First-principles data

compound; space group; system; theory; remark; result; measured
orthorhombic NbSi; Cmcm, no. 63; -; GGA-PBEsol; -; bulk modulus B0 198 GPa; -
monoclinic Al6C3N2; C2/m, no. 12; -; r²SCAN; -; mean atomic volume 11 Å³ per atom; Al6C3N2 (R-3m): volume = 11.08 Å³/atom (diffraction)
Ruddlesden-Popper Al2La2SrO7; -; -; r²SCAN; -; net magnetic moment μ 0.0 μB per atom; -
orthorhombic GaZn5Mn2; Pbam, no. 55; -; r²SCAN; -; ΔHf -0.1 eV per atom; -
triclinic Pd72MgSi23; P1, no. 1; -; r²SCAN; -; mean atomic volume 15 Å³ per atom; -
monoclinic SrZrAs2O8; C2/m, no. 12; -; r2SCANh; -; mean atomic volume 15 Å³ per atom; -
sodium sulphate-V; -; -; r²SCAN; -; "elongation of the equilibrium crystal shape 1.15; flatness of the Wulff polyhedron 1.24; percentage area of the main crystallographic form in the equilibrium habit 70 %; average surface energy of the equilibrium crystal shape 0.38 J m⁻²; ΔEf (5 nm particle) -1.930 eV per atom; sphericity of the Wulff shape 0.897"; -
monoclinic Pd2Sr2Sb; C2/c, no. 15; -; r²SCAN; -; "density ρ 6.74 g/cc; energy relative to competing phases 58 meV atom⁻¹; energy of cohesion 3.74 eV per atom; density of states at the Fermi energy 0.40 per eV per atom"; -
monoclinic Al13Co4; C2/m, no. 12; -; r²SCAN; -; "rms Fermi velocity 2.89 10⁵ m/s; a-axis plasma energy ħω_p 1.92 eV; ωp (E ∥ b) 2.62 eV; unscreened plasma frequency along c 2.13 eV"; -
monoclinic LaPbSe3; P21/c, no. 14; -; r2SCAN+rVV10; -; ΔHf -1.2 eV per atom; -
monoclinic Mo2Ba3O9; Cm, no. 8; -; HSE; -; ΔHf -2.6 eV per atom; -
(100) perovskite TiYO3 surface; Pnma, no. 62; -; PET-MAD, on structures that it relaxed and DFT didn't; on (100), next to Ti and Y; MLIP energy of adjacent coadsorbed H2 fragments (MLIP-relaxed structures) -1.78 eV; -
high-temperature trivanadium pentoxide; -; neutral O-site vacancy (v_O); r²SCAN; -; change in total cell magnetization due to one vacancy 0.00 μB; -
(105) tetragonal Ag2BaRbTe4 surface; I4mm, no. 107; -; r²SCAN; perhaps lowered by a distortion; specific surface energy 0.3 J m⁻²; -
monoclinic CrFe8Li16B7O32; C2, no. 5; -; HSE; -; "density ρ 3.23 g/cc; energy relative to competing phases 67 meV atom⁻¹"; -
tetragonal Ga2Ir2La; P4/nmm, no. 129; face: (0 0 1); GGA-PBEsol; -; contribution of {001} to the surface area of the equilibrium crystal shape (ECS) 3 %; -